formula  symmetry  case  theory  remark  result  expt.
Rh<sub>3</sub>Cu<sub>2</sub>In  P4/mmm  -  PBEsol  -  lowest q = 0 optical phonon frequency ν<sub>opt</sub> (minus sign if imaginary) 107.6 1/cm  -
Rb<sub>2</sub>GeAs<sub>2</sub>  Ibam  -  rev-vdW-DF2  -  hole conductivity effective mass (directional harmonic mean) 0.901 mₑ  -
NbCoSi  F-43m  -  PET-OMAD-S (machine-learned potential)  -  Voigt–Reuss–Hill shear modulus 107.7 GPa; polycrystalline Young's modulus (Hill) 274.6 GPa; C<sub>11</sub> 359.1 GPa; C<sub>12</sub> 124.7 GPa; C<sub>44</sub> 101.8 GPa; ν<sub>H</sub> 0.274  -
TiPb<sub>2</sub>O<sub>6</sub>  P-31m  -  r2SCAN  doubtful: two programs disagree under PBEsol  static k value 73  -
La<sub>2</sub>PtAu  R3m  -  r2SCAN  -  basal-plane ρλ 22.28 10⁻¹⁶ Ω m²; product of resistivity and electron mean free path along the c direction 31.82 10⁻¹⁶ Ω m²  -
Ba2HfOS3  Immm  -  HSE06  -  transverse sound velocity v<sub>t</sub> of the polycrystalline aggregate 2.646 km/s; Debye temperature derived from elastic moduli 303.4 K  -
ordered MnS<sub>0.25</sub>Te<sub>0.75</sub>  R3m  in the Zn<sub>4</sub>STe<sub>3</sub> lattice  GAM  -  electronic density of states near the Fermi level (within about 0.2 eV) 0.319 states/eV per atom; spin polarization near the Fermi level -69.92 %; highest spin magnetic moment among all atomic sites 4.464 Bohr magnetons  -
Cs2NbF4  I4/mmm  -  PET-MAD-S 1.6 (machine-learned potential)  without LO-TO splitting  ω<sub>max</sub>(Γ) 461 1/cm  -
ordered Sc<sub>0.5</sub>In<sub>0.25</sub>Ga<sub>0.25</sub>N  Pm  in the Sc<sub>2</sub>InAlN<sub>4</sub> lattice  HSE06  -  ⟨d<sub>NN</sub>⟩ 2.016 Å; average Ga-site bond length (4 nearest neighbors) 1.976 Å  -
PtAu<sub>4</sub>  I4/m  (100) biaxial strain, ε = -1.5%  PET-OMAD-S (machine-learned potential)  without LO-TO splitting  ω<sub>max</sub>(Γ) 145 1/cm  -
Ga<sub>4</sub>Pb  I4/m  -  optB88-vdW  doubtful: the pseudopotential, basis or grid may have caused an error; without LO-TO splitting  ω<sub>max</sub>(Γ) 166 1/cm  -
Ru2Cu  I4/mmm  on the lattice of Ru2Pt  r²SCAN+SOC  -  computed E<sub>gap</sub> 0.0 eV  -
CaGeO<sub>3</sub>  R-3  -  rigid-ion Morse (force field)  -  cell volume per atom 12 Å³ per atom  CaGeO3 (Pnma): volume = 10.32 Å³/atom (diffraction)
Ba2PtO4  Cmmm  -  r2SCAN  -  hole conductivity effective mass (directional harmonic mean) 1.140 mₑ  -
ZnGa2S2Te2  C2  -  PET-OMAD-S+D3(BJ) (machine-learned potential)  -  bulk elastic modulus 45 GPa  -
Na<sub>2</sub>LiInI<sub>4</sub>  I4/mmm  -  PET-OMat-S (machine-learned potential)  -  C<sub>44</sub> 6.08 GPa; ν<sub>H</sub> 0.275; polycrystalline longitudinal elastic wave velocity v<sub>l</sub> 2.514 km/s; transverse sound velocity v<sub>t</sub> of the polycrystalline aggregate 1.402 km/s; Debye temperature derived from elastic moduli 140.8 K  -
Ag<sub>2</sub>CuGaF<sub>6</sub>  C2/m  -  PBEsol  -  lowest q = 0 optical phonon frequency ν<sub>opt</sub> (minus sign if imaginary) 38.77 1/cm  -
TaNb<sub>2</sub>Au<sub>6</sub>Ga<sub>3</sub>  Cmmm  -  HSE06  -  cell volume per atom 17 Å³ per atom  -
Ba2HgP2  I4/mmm  -  r2SCAN  -  cell volume per atom 36 Å³ per atom  -
Ag<sub>3</sub>NbSe<sub>2</sub>Te<sub>2</sub>  Cmm2  -  HSE06  -  lowest q = 0 optical phonon frequency ν<sub>opt</sub> (minus sign if imaginary) 37.59 1/cm  -
K<sub>2</sub>BaSnI<sub>6</sub>  R3  ε_[11-20] = -1.6%, uniaxial  MACE-MPA-0 (machine-learned potential)  -  lowest q = 0 optical phonon frequency ν<sub>opt</sub> (minus sign if imaginary) 27.10 1/cm  -
Ag<sub>2</sub>VPO<sub>6</sub>  C2/m  (010) biaxial strain, ε = -2%  GLLB-SC  -  computed E<sub>gap</sub> 3.0 eV  -
HfPbO4  Cmmm  -  HSE06  -  computed E<sub>gap</sub> 2.5 eV  -
TiSnO<sub>4</sub>  I-4m2  (001) biaxial strain, ε = +4.5%  mBEEF  -  cell volume per atom 13 Å³ per atom  -
SrO<sub>4</sub>Cl<sub>2</sub>  Ccce  -  PET-OMAD-S+D3(BJ) (machine-learned potential)  -  lowest q = 0 optical phonon frequency ν<sub>opt</sub> (minus sign if imaginary) 87.32 1/cm  -
LaIrPt  P-6m2  -  HSE06  -  computed E<sub>gap</sub> 0.0 eV  -
Sr<sub>2</sub>CdP<sub>2</sub>  P3m1  -  r2SCAN  -  mass per unit volume 4.010 g/cm³; ⟨d<sub>NN</sub>⟩ 2.835 Å; unit cell dimension a 4.478 Å; unit-cell parameter c 8.337 Å; Sr-site bond distance averaged over the first neighbor shell 3.271 Å  -
Sr<sub>3</sub>BeN<sub>2</sub>O  P4/mmm  -  PBEsol  -  bulk elastic modulus 82 GPa  -
Ba<sub>2</sub>Sr<sub>4</sub>Se<sub>3</sub>Te<sub>3</sub>  C2/m  -  vdW-DF3-opt1  -  hole conductivity effective mass (directional harmonic mean) 0.404 mₑ  -
Na<sub>3</sub>AuS<sub>2</sub>  R-3c  -  WC  -  formation energy -0.9 eV atom⁻¹  -
RbMg<sub>4</sub>Sb<sub>3</sub>  P4/mmm  at 8 gigapascals  PBEsol  -  lowest q = 0 optical phonon frequency ν<sub>opt</sub> (minus sign if imaginary) 71.01 1/cm  -
WGeSi  C2/c  -  optB88-vdW  -  cell volume per atom 15 Å³ per atom  -